the gas-phase reaction WBr3 → WBr2 + Br by a collision-limit estimate on CCSD(T)//PBE0-D3(BJ) with Lindemann falloff (remark: not checked against measurements; a ground state's spin is unsure) -> log10 of the upper limit to the rate constant in s⁻¹ at 300 °C in 100 Pa of N₂ -19.1
dried amorphous SiO2, with strained, exposed Si and 1.4 free OH per nm², reaction BuSH → SBu* + H* (by S-H scission, opening one of the surface's Si-O bonds; BuSH = butanethiol), 1.45 nm² cell by rev-vdW-DF2//r²SCAN+rVV10 (remark: r2SCAN+rVV10 missed its lab check on barriers; one patch of a glass that a learned potential made; the slab has a lower form) -> activation barrier from the adsorbed state 0.44 eV, transition-state energy relative to the separated reactants -0.69 eV
reduced-density amorphous InGaZnO₄ (ρ = 5.24 g cm⁻³), In atom (neighbours O at 2.05, 2.10, 2.14, 2.16 and 2.58 Å; nearest metal Zn at 3.07 Å; 2.85 Å from the defect) at an O vacancy holding two H (charge +1; as one H on metal and a hydroxyl; the missing O was bonded to 1 In, 1 Ga and 1 Zn; nearest metals Ga at 1.7 Å, Zn at 2.0 Å, Zn at 2.9 Å, In at 3.0 Å and In at 3.6 Å) by HSE06 on r²SCAN geometries (remark: a learned potential made the glass) -> s-channel spin population in the atom's projector augmented-wave sphere 0.011 electrons, on-site p spin magnetisation within the PAW radius 0.002 electrons, net spin of d character in the atom's projector augmented-wave sphere 0.000 electrons
adsorbate-free anatase TiO₂(101), etch step *TiF + HF(g) → *TiF-F + H (on 1 O) (HF splitting its H-F bond; once the site has reacted with 1 HF), 1.16 nm² slab cell by HSE06-D3(BJ)//r²SCAN+rVV10 (remark: not checked against measurements; other bonds change too) -> reaction energy of the same dissociation from separated reactants to the lowest-energy product found (bonding may differ from the equation) 0.10 eV
LiCa₂Ge₃ (Pnnm), crystal structure from r2SCAN, cell edges c, a, b in order of increasing length by PBEsol -> ρλ along the a axis at constant λ 74.5 ×10⁻¹⁶ Ω m², (ρ₀λ)_b, constant mean free path 561 ×10⁻¹⁶ Ω m², (ρ₀λ)_c, constant mean free path 17.7 ×10⁻¹⁶ Ω m², constant-mean-free-path ρλ (harmonic mean over the three principal axes) 41.8 ×10⁻¹⁶ Ω m²
CuAu-type In₀.₅Ga₀.₅As, Si_In–V_Ga complex, alloy with ordered site occupancies, energetically preferred defect structure taken separately for each charge by HSEsol (remark: not checked against measurements) -> algebraically smallest eigenvalue of P_ij, the elastic dipole tensor, in the -2 charge state with E_F at the valence-band edge (positive if the crystal expands) -15.1 eV, second-largest principal value of the elastic dipole tensor P_ij at q = -2 with the Fermi level at the valence band edge (positive sign for expansion) -13.8 eV, largest eigenvalue of the defect force-dipole tensor at charge -2, with the Fermi level at the valence band edge (positive when the defect expands the lattice) -10.8 eV
otherwise clean GaN(10-10) surface, reaction CH3* + H* → CH4(g) (recombinative desorption) at two bonded surface atoms (Al-CH3 and N-H), in-plane supercell area 1.32 nm² by rev-vdW-DF2//r²SCAN+rVV10 (remark: not checked against measurements) -> ΔE_rxn (separated products) 1.43 eV
B33 ZrNi (Cmcm), axes a < c < b by r2SCAN (remark: the lattice has imaginary phonons at 295 K in one or more functionals) -> unit cell dimension a 3.267 Å, length of lattice vector b 10.022 Å, c-axis length 4.042 Å [observed: a = 3.268, b = 9.937, c = 4.101 Å (diffraction, on the paper's own axes)]
the gas-phase dissociation BMe2(OMe) → BMe(OMe) + CH3 by B2GP-PLYP-D3(BJ)//ωB97X-D3(BJ) (remark: not checked against measurements) -> bond dissociation energy (BDE) at 0 K 4.26 eV
isolated Ru adatom on W(110) whose top layer contains Pb at a fraction of 1/4 by r²SCAN+rVV10 (remark: the added element's arrangement is assumed) -> nearest-neighbor W distance at the saddle point of the minimum-barrier hop 2.19 Å, height h at the TS of the most favorable hop, above the top atom of the clean surface 1.14 Å, Bader partial charge at the lowest-barrier hop's transition state -0.37 e, abs(m_s) of the adatom from Hirshfeld partitioning, saddle point of the lowest-barrier hop 0.00 Bohr magnetons
gaseous MoO2(Me-amd), name: (N,N'-dimethylacetamidinato)dioxomolybdenum by ωB97X-D3(BJ) -> Mo Hirshfeld charge 0.80 e, Hirshfeld charge per O atom -0.42 e, Hirshfeld charge on the N,N'-dimethylacetamidinato ligand 0.04 e, Hirshfeld spin population on the Mo atom 0.84, per-atom O Hirshfeld spin population 0.05, Hirshfeld spin population on the N,N'-dimethylacetamidinato ligand 0.07
adsorbate-free Si(001)-(2×1) strained biaxially by +3.0% in the surface plane, reaction GeH4(g) → GeH3* + H* (dissociative adsorption) at the two atoms of one dimer (bare Si and bare Si), in-plane supercell area 2.51 nm² by transition-state theory on r²SCAN+rVV10 (remark: this method missed its lab check on barriers) -> lg(r/s⁻¹) per free surface site, gas → TS, 1 Torr, 400 °C 3.8, lg(r/s⁻¹) per free surface site, gas → TS, 1 Torr, 600 °C 3.6, lg(r/s⁻¹) per free surface site, gas → TS, 1 Torr, 800 °C 3.5, lg(r/s⁻¹) per free surface site, gas → TS, 1 Torr, 1000 °C 3.5, log10(k/s⁻¹) from the adsorbed state at 400 °C 10.2, log10(k/s⁻¹) from the adsorbed state at 600 °C 10.7
gas-phase reaction La(allyl)3 → La(allyl)2 + allyl by a collision-limit estimate on CCSD(T)//PBE0-D3(BJ) (remark: not checked against measurements; the program warned about an electronic state) -> log10(k∞,max/s⁻¹) at 200 °C -13.2, log10(k∞,max/s⁻¹) at 300 °C -7.5, log10(k∞,max/s⁻¹) at 400 °C -3.5
cubic diamond (C), Al_C–O_C complex, charge +1, atom: O with 3 C at 1.62 Å and 1 Al at 1.75 Å, part of the defect by r²SCAN ΔSCF (remark: such values missed their lab check; less sure, as charge may have moved towards the hole) -> O 1s core-level shift with respect to the oxygen interstitial in the 0 charge state 3.69 eV, core-hole screening contribution to the O 1s binding-energy shift with respect to the oxygen interstitial with charge 0 -1.71 eV
polar orthorhombic (Pca21) Hf₀.₅Zr₀.₅O₂ with In on 18.8% of the cation sites and compensating vacancies on 4.69% of the O sites, stress-free, one Hf₁₃Zr₁₃In₆O₆₁ SQS, monodomain, 1 = long axis, 3 = polarization direction with fluorite as the nonpolar reference by HSE06 (remark: not checked against measurements; the polar phase is strongly distorted; a more distorted form of the stress-free polar phase is lower) -> elastic stiffness coefficient c44 (Voigt notation) 60 GPa, elastic stiffness coefficient c55 (Voigt notation) 51 GPa, elastic stiffness coefficient c66 (Voigt notation) 79 GPa
bare Cu(111), reaction SiMe2(tBu)(NMe2) → C8H20NSi* + H* (by C-H scission; SiMe2(tBu)(NMe2) = (tert-butyl)(dimethylamino)dimethylsilane), 0.88 nm² cell, gas at 10 Pa by transition-state theory on optB88-vdW//r²SCAN+rVV10 (remark: r2SCAN+rVV10 missed its lab check on sticking probabilities; assumes that the H is carried off) -> log10(net TOF / s⁻¹) at 150 °C, without competing reactions -2.1, log10(net TOF / s⁻¹) at 250 °C, without competing reactions -2.1, log10(net TOF / s⁻¹) at 350 °C, without competing reactions -2.0, log10(net TOF / s⁻¹) at 450 °C, without competing reactions -1.9
elementary step Al(C₂H₅)₂* + ScCl₃* → Al(C₂H₅)₂Cl* + ScCl₂* on Al/Sc-terminated Al₃Sc(111) by r²SCAN+rVV10//rev-vdW-DF2 (remark: this method puts whole depositions too far uphill) -> ΔE_r (each adsorbed species calculated separately) 0.77 eV
amorphous In-Ga-Zn oxide (In:Ga:Zn = 1:4:1), Ga atom (neighbours O at 1.88, 1.92, 1.93 and 2.32 Å; H at 1.53 Å; nearest metal Ga at 3.08 Å; 1.53 Å from the defect) at an O vacancy holding one H (charge -1; as H on metal; the missing O was bonded to 1 In and 2 Ga; nearest metals Ga at 1.7 Å, In at 1.8 Å, Ga at 2.3 Å, Ga at 3.2 Å and Ga at 3.3 Å) by HSE06 ΔSCF on r²SCAN geometries (remark: not checked against measurements; a learned potential made the glass; metals trap two of the electrons, and in HSE06 such forms are almost never as stable as charge +1; without the cell's charged background, about 0.2 eV higher per unit of positive charge) -> Ga 2p XPS binding energy shift vs. the mean over Ga atoms in the defect-free film -0.54 eV
solid Au(CNtBu)(CF3) (CF3 has SMILES F[C-](F)F), ordered model of a disordered molecular solid, P21/c symmetry, primitive-cell Z = 8 by PBE0-D4//rev-vdW-DF2 (remark: the same calculation in rev-vdW-DF2 missed its lab check on differences between like compounds; the crystal's structure is less sure, from a coarse mesh) -> energy of sublimation in the static-lattice approximation 103.5 kJ/mol, Δ_subH at 298 K (approximated by static Δ_subE − 2RT) 98.5 kJ/mol, D4 dispersion correction to the static sublimation energy 73.9 kJ/mol
beta-Ga₂O₃ (C2/m), Ca_Ga, charge -1, on the Ga site with 6 O at 1.94 to 2.07 Å, atom: Ga with 6 O at 1.89 to 2.07 Å, 3.1 Å from the defect by r²SCAN ΔSCF (remark: such values missed their lab check, which had only other elements) -> Ga 2p binding energy shift with respect to the corresponding site in the pristine bulk -0.51 eV, ΔE_B(Ga 2p) relative to the perfect-crystal Ga site average -0.55 eV, initial-state Ga 2p binding-energy shift with respect to the corresponding site in the pristine crystal -0.50 eV, final-state relaxation contribution to the Ga 2p BE shift from the perfect-lattice value at the same site -0.01 eV
gaseous WCp, name: (cyclopentadienyl)tungsten by ωB97X-D3(BJ) (remark: a ground state's spin is unsure; a structure keeps a stray imaginary mode) -> zero-point energy 2.245 eV
bare RuAl (110) substrate, N atom (bonded to 2 C and Sn, and to Ru of the surface; one of 2 alike) of intact adsorbed Sn(NMe2)4, surface concentration Γ = 1.00 nm⁻² by r²SCAN ΔSCF on r²SCAN+rVV10 geometries (remark: its lab check passed, but had no case like this; partly dissociated, with a bond stretched by over 18%; at best metastable, as a reacted form is lower) -> N 1s XPS peak position on a Fermi-referenced binding-energy scale calibrated with one measured line 397.77 eV
amorphous InGaZnO_x (In/Ga/Zn molar ratio 1/3/2), O atom (bonded to 2 Ga and 1 Zn; 3.60 Å from the defect) at interstitial H (charge -1; as a hydroxyl; nearest metals Ga at 2.4 Å, Ga at 2.5 Å, Ga at 2.5 Å, Ga at 2.7 Å and In at 3.3 Å) by HSE06 on r²SCAN geometries (remark: such values missed their lab check; a learned potential made the glass; it may ionize in a larger cell; metals trap two of the electrons, and in HSE06 such forms are almost never as stable as charge +1) -> electric quadrupole coupling constant C_Q of the O-17 nucleus 5.06 MHz
an O vacancy near the interface of Al2O3 on GaN(0001), 3.6 Å into the amorphous Al2O3 from interface 1, the Ga face, (0001), of GaN against Al2O3, at a site bonded to 3 Al by HISS (remark: one site in one model; a metastable level in HSE06; the same calculation in HSE06 missed its lab check) -> +1/0 trap level above the GaN valence band edge 3.18 eV
the aqueous cleavage of the Si-Si bond of SiF3-SiH3 (a cluster model of silicon) by F⁻, 3 further explicit waters, etchant at 1 mol/L, associative path by B3LYP-D4/C-PCM (remark: this method missed its lab check) -> free energy rise between the two structures that determine the ωB97M-V barrier (25 °C) 94.7 kJ/mol
gas-phase reaction Al(CH3)ClF → AlF + CH3Cl by r²SCAN+rVV10//PBE0-D3(BJ) (remark: not checked against measurements) -> molar enthalpy of reaction at 298 K 308.0 kJ/mol
a-Al₂O₃ (7.2 OH/nm²), band of the symmetric Si-C stretch of CH3 bonded to Si (mixed with the motion of the slab's own bonds; rock of CH3 bonded to Si; one mode per cell) at the reacting site after the step O-H* + SiMe3(NMe2) → O-SiMe3* + HNMe2, 1.1 nm² per periodic cell by PBEsol (remark: not checked against measurements; one small patch, and a learned potential made the glass; the product may have lower forms) -> per-cell infrared absorption intensity for light polarized normal to the surface 4.2 km/mol
polar orthorhombic (Pca21) HfO₂ with Ti on 3.12% of the cation sites, fully relaxed Hf₃₁TiO₆₄ supercell, one special quasi-random structure by HSE06 -> ε_r^S (static, mean) 22.1, low-frequency dielectric constant along [100], the long axis, at constant strain 19.3, static dielectric constant along b at fixed strain 23.9, polar-axis (c) static dielectric constant, strain-clamped 23.0
surface-chlorinated monoclinic HfO₂(-111) (Cl coverage: 9.2 atoms/nm²), reaction HfI* + Cl* + HI(g) → HfI2* + HCl(g) at a top Hf atom (originally bonded to 4 O and 3 Cl), 1.31 nm² slab cell by r²SCAN+rVV10 (remark: not checked against measurements; includes the strain of a crowded layer; may include a rearrangement of the surface) -> reaction energy of ligand uptake 0.19 eV
electron attachment to an isolated GeH(OH) molecule with dissociation into neutral GeH and the OH⁻ anion by B2GP-PLYP-D3(BJ)//ωB97X-D3(BJ) (remark: not checked against measurements) -> reaction threshold energy from thermochemistry at 0 K 2.54 eV
dissociation of an isolated CF₃OCHF₂ molecule into CF₃OCF₂ and H⁻ upon capture of a free electron, parent molecule: difluoromethyl trifluoromethyl ether by PBE0-D3(BJ)//ωB97X-D3(BJ) (remark: not checked against measurements) -> reaction threshold energy from thermochemistry at 0 K 3.66 eV
[Fe(CH₃S)(H₂O)₅]²⁺ complex in water, octahedral, sextet, ligand bound by 1 thiol S; ligand, in any protonation state: methanethiolate by ωB97M-V/SMD//B3LYP-D4 with no outer waters (remark: a ligand is largely a radical, so the oxidation state is only formal) -> ε_HOMO -9.445 eV, LUMO energy (may be a diffuse state) -2.292 eV, implicit-solvent free energy of solvation -883.8 kJ/mol, dipole moment about the center of mass 12.30 D